Calculated properties

With PBEsol, we obtain for Th₂PO₂I (space group P4mm, #99) a density of 8.607 g/cm³, a mean distance to the nearest neighbour of 2.602 Å, a lattice constant a of 4.009 Å, a lattice constant c of 7.852 Å and a mean distance from the P site to its 13 nearest neighbours of 3.327 Å.

With PBE, we obtain for BiBa₂SbO₆ (space group Fm3̄m, #225) (under biaxial strain of +2.4% in the (001) plane, other dimensions fixed) a mean electron mass of 0.31 electron masses.

Calculations on ordered Sc₀.₅In₀.₂₅Al₀.₂₅N (space group R3m, #160) with PET-MAD-S 1.6 (machine-learned potential) yield a volume of 10.8 Å³ per atom.

With GFN1-xTB (tight binding), we obtain for ScTi3N4 (space group Pm-3m) (-1% biaxial strain in the (001) plane) a volume of 9.2 Å³ per atom.

With PBE, we obtain for ZrP2S6 (space group Fdd2) a hole mass (harmonic mean over directions) of 1.551 m_e.

Calculations on GeO₂ (germanium dioxide) (space group P6₂22, #180) (at the lattice parameters of TiO₂) with PBEsol yield a lowest optical phonon at the zone centre (negative if imaginary) of 83.51 cm⁻¹, a mean electronic relative permittivity of 3.151, a long-wavelength refractive index (mean over directions) of 1.775 and a birefringence (extraordinary less ordinary index) of 0.019. Measurements on unstrained GeO2 (P42/mnm) find an electronic permittivity of 4.4 (along c). Measurements on unstrained GeO2 (amorphous) find a refractive index of 1.607 (at 589 nm). Measurements on unstrained GeO2 (hexagonal, P3121) find a size of the birefringence of 0.04.

Calculations on Ti₂LaKO₆ (space group Pmm2, #25) (sheared by +3.6% between the [001] and [010] axes) with PBEsol (remark: doubtful) yield a hole mass (harmonic mean over directions) of 1.409 m_e.

Calculations on AlPO₄ (aluminum phosphate) (space group I4̄, #82) (-2% biaxial strain parallel to (001)) with HSE06@PBE yield a calculated band gap of 7.77 eV. Experimentally, unstrained AlPO4 (phase not stated) has an optical gap of 8.1 eV.

Calculations on ordered Ga₀.₅Al₀.₅N (space group R3m, #160) (under biaxial strain of +3% in the (0001) plane, other dimensions fixed) with PBE yield a mean electron mass of 0.19 electron masses.

With PBE, we obtain for KTiS2 (space group R-3m) a lattice constant a of 3.659 Å, a lattice constant c of 21.89 Å, a density of 2.966 g/cm³, a mean distance to the nearest neighbour of 2.666 Å, a shortest distance from S to its first shell of neighbours of 2.519 Å and a longest distance from S to its first shell of neighbours of 2.519 Å.

With MACE-MPA-0 (machine-learned potential), we obtain for Ti₃WSi₂Ge₂ (space group Pm, #6) (remark: doubtful: it relaxed to a cell whose proportions differ from the given one's by over 8%) a volume of 15.6 Å³ per atom.

With LDA, we obtain for Si₄CSn₃ (space group Pm, #6) ([010] axis strained uniaxially by +1%) a density of states within about 0.2 eV of the Fermi level of 0.162 states/eV per atom, an energy relative to the unstrained cell of 0.538 meV/atom and a uniaxial stress, positive in tension of 0.885 GPa.

With PET-OMat-S (machine-learned potential), we obtain for Al₃NAsSb (space group P3m1, #156) (remark: without LO-TO splitting) a top optical phonon of 649 cm⁻¹.

Calculations on RuTaP₂ (space group Pmm2, #25) (at the lattice parameters of TaNbP₂) with PBE (remark: doubtful) yield a mean Fermi velocity of 3.067 10⁵ m/s.

With MACE-MPA-0 (machine-learned potential), we obtain for ordered In₀.₅Al₀.₅As₀.₅Sb₀.₅ (space group P3m1, #156) a volume of 29.7 Å³ per atom.

With PET-OMAD-S (machine-learned potential), we obtain for lautite (CuAsS) (space group Pnma) (+2% biaxial strain in the (001) plane, other dimensions held) an energy relative to the unstrained cell of 7.195 meV/atom and a mean in-plane stress, positive in tension of 2.926 GPa.